| Formula | Symmetry | Case | measured | Functional | Remark | Result |
|---|---|---|---|---|---|---|
| Pd4Mg3Si | I4/mmm, no. 139 | - | - | r2SCAN+rVV10 | - | crystal density 7.34 g/cc; ΔE vs. competing phases 18 meV per atom; E_coh 4.18 eV per atom; total DOS at the Fermi energy 0.39 per eV per atom |
| Zn2Ag13 | C2/m, no. 12 | - | - | r²SCAN | - | atomic volume 16.9 Å³/atom |
| Zr4C3 | C2/m, no. 12 | - | - | r²SCAN | - | computed VBM–CBM gap 0.00 eV |
| L-Ta3LiO8 | - | Ru substitutional on Ta | - | r2SCAN, against HSE06's band edges | - | donor ionization energy ΔED from the conduction band edge 3.47 eV; acceptor ionization energy ΔEA from the valence band edge 2.96 eV; energy separation between the deepest defect level and the nearest band edge 2.25 eV |
| Mg3Al4Hf(HPO4)4(PO4)4·8H2O | P1, no. 1 | - | - | r²SCAN | - | E_f -2.08 eV per atom |
| Ba4Zr3O10 | I4/mmm | - | - | G0W0@r2SCAN | - | one-shot GW band gap 5.22 eV |
| Pd6B | C2/c | (101) surface | - | PBEsol | - | surface energy σ 1.79 J m-2 |
| cubic perovskite ZrBaO3 | - | - | formation enthalpy = -1780 kJ/mol (298 K, Barin's thermochemical tables) | r²SCAN | - | E_f -3.58 eV per atom |
| Sn8AlZn7As16 | I-4, no. 82 | - | - | HSEsol | - | computed VBM–CBM gap 0.00 eV |
| Pd5MnSi | P4/mmm, no. 123 | - | - | r2SCAN+rVV10 | - | shear modulus μ 66 GPa; Young's modulus E 176 GPa |
| GaSiO3 | P-31m, no. 162 | - | - | the study of doping limits (r2SCAN, against HSE06's band edges) | - | n-type dopability limit below the conduction-band minimum (CBM) 1.81 eV; p-type pinning energy relative to the VBM 0.71 eV |
| Sc4SeS4 | C2/m, no. 12 | - | - | r²SCAN | - | elongation of the equilibrium morphology 1.03; flatness of the equilibrium crystal shape 1.071; Wulff area ratio A_{hkl}/A_total for the dominant form 63 %; Wulff-averaged surface energy 0.55 J m-2; E_form (5 nm NP) -2.024 eV per atom; ECS sphericity 0.83 |
| Sn2CdBeP4 | I-4, no. 82 | - | - | HSE06 | - | computed direct band gap 1.62 eV; computed Eg^SOC 1.57 eV |
| KSbClF3 | Pbca, no. 61 | - | - | PBE0 | - | computed VBM–CBM gap 6.50 eV |
| Ca3CuNi4S8O32 | P-1, no. 2 | - | - | r2SCAN+U | - | crystal density 3.46 g/cc; ΔE vs. competing phases 29 meV per atom |
| La2O | R-3m | (10-14) surface | - | r²SCAN | - | work function φ 2.61 eV |
| CrMn6Ge6 | P6/mmm | - | - | r²SCAN | - | magnetic moment per atom 0.76 μB per atom |
| Ni4Al | P4/mmm | - | - | r2SCAN+rVV10 | - | computed VBM–CBM gap 0.00 eV |
| CdGeAsP | I2_12_12_1, no. 24 | - | - | r²SCAN | - | atomic volume 23.8 Å³/atom |
| (10-11)-oriented Chevrel-phase Mo6SnS8 surface | - | - | - | r²SCAN | - | non-dissociative CO2 adsorption energy with the r2SCAN functional -0.36 eV |
| Cs2AlHF4 | Pnma | - | - | r²SCAN | - | magnetic moment per atom 0.00 μB per atom |
| Bi2Os2O7 | Fd-3m | - | - | r²SCAN | - | shear modulus μ 83 GPa; Young's modulus E 219 GPa |
| TaZr3N4 | P-6m2, no. 187 | - | - | r²SCAN | - | E_f -1.72 eV per atom |
| Rh3U2Ge5 | Cmc2_1, no. 36 | - | - | r²SCAN | - | computed VBM–CBM gap 0.00 eV |
| Zn2SrO3 | Immm, no. 71 | Cu interstitial defect | - | a hydrogen-like model (on r2SCAN's band mass) | a hydrogen-like estimate | donor ionization energy ΔED from the conduction band edge 0.01 eV; energy separation between the deepest defect level and the nearest band edge 0.01 eV |
| ZrSrSe3 | Pnma, no. 62 | - | - | HSE06 | - | computed direct band gap 0.75 eV |
| Zn2BaP2 | Pnma, no. 62 | - | - | r2SCAN+rVV10 | - | magnetic moment per atom 0.00 μB per atom |
| (10-13)-oriented Ge3Te2Se surface | P3m1, no. 156 | - | - | r2SCAN+rVV10 | - | surface energy σ 0.38 J m-2 |
| HgCu2GeTeSe3 | Cm, no. 8 | - | - | derived from HSE06, and from the study of doping limits (r2SCAN+rVV10, against HSE06's band edges) | - | width of the Fermi-level window between the doping limits 0.56 eV |
| Al2Zr3N | P4_132, no. 213 | - | - | r²SCAN | - | highest magnetic moment on any atom 0.07 μB; magnetization 0.06 T; Fermi-level spin polarization magnitude 29 %; E(lowest non-FM order) − E(FM) 6 meV per magnetic atom |
| Ga5Co6Ge | Cmmm, no. 65 | - | - | r²SCAN | - | shear modulus μ 87 GPa; Young's modulus E 226 GPa |
| beta-MoAg2O4 | - | - | - | r²SCAN | - | depth of the electron polaron state below the conduction band minimum 1.27 eV; energy gain on self-trapping of an excess electron 0.45 eV |